Simulation summary

* Ge$_{4}$C (C2/m, monoclinic): GFN1-xTB (tight binding) (remark: without LO-TO splitting) highest zone-center phonon frequency 508 cm⁻¹
* BaGd$_{2}$O$_{3}$ (P$\bar{3}$m1, trigonal): LDA+U (remark: not the ground state) density of states within about 0.2 eV of the Fermi level 0.344 states/eV per atom, spin polarisation near the Fermi level -1.48 %, largest spin moment on one atom 6.896 μB
* monoclinic Ga2TeSSe (#9): DFT-PBEsol bulk modulus 23 GPa
* c-Zr3N4 (I-43d), -0.5% biaxial strain in the (110) plane: hybrid DFT (HSE06) calculated band gap 1.54 eV [lab value: unstrained Zr3N4 (cubic Th3P4 type, I-43d): band gap 1.6 eV (direct; spectroscopy combined with theory, soft X-ray spectroscopy)]
* ScAl$_{4}$N$_{5}$ (I$\bar{4}$m2, tetragonal): DFT (r2SCAN) mean electron effective mass 0.50 electron masses
* Co$_{3}$Ni (Pm$\bar{3}$m, cubic): MEAM (force field) lowest optical phonon at the zone centre (negative if imaginary) 208.6 cm⁻¹
* RuPtO$_{4}$ (Cmmm, orthorhombic), biaxial ε$_{∥}$ = +1.2%, (001) plane: DFT-PBEsol density of states within about 0.2 eV of the Fermi level 0.627 states/eV per atom, energy relative to the unstrained cell 3.580 meV/atom, mean in-plane stress, positive in tension 4.497 GPa
* Sn$_{2}$GeSTe$_{2}$ (P3m1, trigonal), external pressure of 2 GPa: hybrid DFT (HSE06) calculated smallest direct gap 0.458 eV
* TiNi2Al3 (P-3m1): DFT (LDA) density of states within about 0.2 eV of the Fermi level 0.529 states/eV per atom
* LaPdGeN (P4/nmm): MACE-MPA-0 (machine-learned potential) volume 17.7 Å³ per atom
* PtAlSi (F-43m): DFT-PBEsol (remark: doubtful: two programs disagree under PBEsol) electron-phonon coupling constant λ 0.486
* Zr$_{3}$Al (P6$_{3}$/mmc, hexagonal): DFT (r2SCAN) (remark: without LO-TO splitting) highest zone-center phonon frequency 264 cm⁻¹
* SrAg$_{2}$Al$_{3}$ (P6/mmm, hexagonal): hybrid DFT (HSE06) (remark: doubtful: it includes the strain energy of another functional's geometry) formation energy -0.28 eV per atom
* B$_{4}$AsP$_{3}$ (Cm, monoclinic): DFT (r2SCAN) volume 12.2 Å³ per atom
* LuTiNO$_{2}$ (I2$_{1}$2$_{1}$2$_{1}$, orthorhombic), fixed LaTiNO$_{2}$ cell: PBEsol+U calculated band gap 1.70 eV
* CoB (Cmcm, orthorhombic): r²SCAN+rVV10+SOC volume 7.6 Å³ per atom [lab value: CoB (Pnma): volume 7.86 Å³/atom (diffraction)]